r2SCAN predicts that Ba8Ca3Nb5O24 [I4/mmm] has a hyperbolic bandwidth of 0.00 eV, a metric chroma (C*) of 3, a lightness L* of 43, an a* (redness/greenness) of -1, a color coordinate b* of -3 and a minimum plasma energy over polarizations of 0.29 eV.
r²SCAN+rVV10 predicts that CsNaZnTe2 [C2/c, No. 15] has a V/N of 36 Å³ per atom.
Boltzmann equation in the hybrid HSE06 predicts that BaSiF6 (barium fluorosilicate) [R-3m, No. 166] (temperature: 300) has an average lattice thermal conductivity at 300 K from the Boltzmann transport equation (HSE06) of 2.16 W m⁻¹ K⁻¹, a lowest directional lattice thermal conductivity at 300 K from the Boltzmann transport equation with HSE06 of 1.84 W m⁻¹ K⁻¹, a HSE06 Boltzmann-transport lattice thermal conductivity anisotropy (highest/lowest direction) at 300 K of 1.52, a phonon ⟨Γ/ω⟩ at 300 K (HSE06, BTE) of 2.45 % and a proportion of lattice thermal conductivity due to interband phonon tunnelling at 300 K (Boltzmann transport, HSE06) of 8.99 %.
optB86b-vdW gives Bi2InTe4 [R-3m, No. 166] a magnetic moment of 0.0 μB per atom.
AMSET without the carriers' screening of phonons (r²SCAN's bands fitted to HSE06's, with spin-orbit coupling) predicts that YSc2N3 [P-3m1, No. 164] has a fraction of electron scattering due to polar phonons in the pure crystal at 900 K of 98 %, an AMSET n-type PF_best/PF_worst at 900 K and the optimal doping for the best axis of 1.0, a maximum n-type power factor along the best axis at 900 K (AMSET) of 23.4 μW/(cm K²), an electrical conductivity at an electron concentration of 10¹⁹ cm⁻³ and 900 K (AMSET) of 66 S/cm and a μ_e (n = 10¹⁹ cm⁻³, 900 K, AMSET) of 41 cm2/V·s.
r²SCAN+rVV10 predicts that CaY4Hg2Te2 [Cmce] has a density of 6.96 g/cm3, a ΔE vs. competing phases of 59 meV/atom, a cohesive energy of 3.93 eV per atom and a DOS(E_F) of 0.07 per eV per atom.
r2SCAN gives PdIr2F9 [P321, No. 150] a magnetic moment of 0.2 μB per atom.
PBEsol with ACBN0's U's predicts that wolframite nickel tungstate has a mean Hubbard parameter U for the p states of the most electronegative anion (ACBN0) of 6.3 eV.
r²SCAN+rVV10 gives BiAs2Te3 [P-3m1, No. 164] a V/N of 29 Å³ per atom.
r²SCAN, with independent particles predicts that Sc4Co3Ru [P4/mmm, No. 123] has a film extinction coefficient at 193 nm of 2.23 and a Re(ñ) of the film at 193 nm of 0.94.
PBEsol predicts that Ba3In [P63/m] has a formation energy from the elements of -0.3 eV per atom.
r2SCAN gives Ti2Ta2C3 [R-3m, No. 166] a formation energy from the elements of -0.9 eV per atom.
HSE06 predicts that ordered SrSe0.25S0.75 [C2/m, No. 12] has a computed min. direct gap of 3.67 eV.
r2SCAN gives double perovskite Ca2AlNbO6(1 1 -3) surface a surface energy per unit area of 1.5 J m-2.
r²SCAN+rVV10 predicts that stannite copper zinc germanium sulfide [I-42m, No. 121] has an aa component of the lattice thermal conductivity tensor at 300 K (BTE with r2SCAN force constants) of 10.74 W m⁻¹ K⁻¹, a BTE-calculated b-direction phonon thermal conductivity κ_ph at 300 K in r2SCAN of 10.74 W m⁻¹ K⁻¹, a c-axis lattice thermal conductivity at 300 K from the Boltzmann transport equation with r2SCAN of 9.29 W m⁻¹ K⁻¹, a phonon MFP at 50% of cumulative κ_L at 300 K from the Boltzmann transport equation with r2SCAN of 166.0 nm, a mean κ_lat at 300 K with no phonon–isotope scattering (r2SCAN phonon BTE) of 10.40 W m⁻¹ K⁻¹ and a 4ph scattering rate Γ_4ph normalised by the total rate for heat-carrying modes at 300 K (BTE with r2SCAN force constants) of 15.4 %.
Boltzmann equation in r²SCAN+rVV10 predicts that Ag2Ga2Te3Se [C2] (temperature: 450) has an average lattice thermal conductivity at 450 K from the Boltzmann transport equation with r2SCAN of 0.67 W m⁻¹ K⁻¹, a smallest principal value of the lattice thermal conductivity tensor at 450 K from the Boltzmann transport equation with r²SCAN of 0.62 W m⁻¹ K⁻¹, a κ_L,max/κ_L,min at 450 K (r2SCAN, BTE) of 1.14, a mean fractional phonon linewidth at T = 450 K from r²SCAN Boltzmann transport calculations of 6.71 % and a wave-like tunneling fraction of the lattice thermal conductivity at 450 K from the Boltzmann transport equation with r2SCAN of 17.48 %.
Meep, on r²SCAN gives CrP [Pnma] a 193 nm extinction ratio as a wire-grid polarizer of 22.1 dB and a wire-grid polarizer transmittance at 193 nm of 32 %.
r2SCAN gives KNaLaTaO5(0 0 1) surface [P4/nmm, No. 129] an ionization energy of 4.6 eV.
r2SCAN predicts that BiTi8O7 [Cmmm, No. 65] has a density of 5.89 g/cm3, a ΔE vs. competing phases of 29 meV/atom, a cohesive energy of 6.18 eV per atom and a DOS(E_F) of 0.44 per eV per atom.
G0W0 from r²SCAN, with spin-orbit coupling where it matters, averaged at 300 K, over all directions gives Sc3GaO6 [R-3] an average hole effective mass (G0W0) of 4.47 m0.
r2SCAN gives Cs2LiNbSe4 [Fddd, No. 70] a r2SCAN-calculated ε_inf of 3.93.
r²SCAN+U predicts that CuTi2O2(PO4)2 [P21/c, No. 14] (remark: without scattering by spins) has a r2SCAN+U phonon thermal conductivity in the a direction at 300 K from Boltzmann transport theory of 3.47 W m⁻¹ K⁻¹, a lattice thermal conductivity along the b axis at 300 K (BTE, r2SCAN+U) of 3.74 W m⁻¹ K⁻¹, a κ_ph ∥ c (300 K, BTE, r2SCAN with Hubbard U) of 3.31 W m⁻¹ K⁻¹, a maximum directional κ_L at 300 K from the r2SCAN+U phonon Boltzmann transport equation of 4.00 W m⁻¹ K⁻¹ and an average κ_L at 300 K without isotope scattering (r2SCAN+U, phonon BTE) of 3.65 W m⁻¹ K⁻¹.
r2SCAN predicts that CuCdAlS3 [C2221] has a magnetic moment of 0.0 μB per atom.
r²SCAN+rVV10 predicts that orthorhombic germanium monosulfide has a V/N of 21 Å³ per atom. Experiment gives it a volume of 20.48 Å³/atom (diffraction).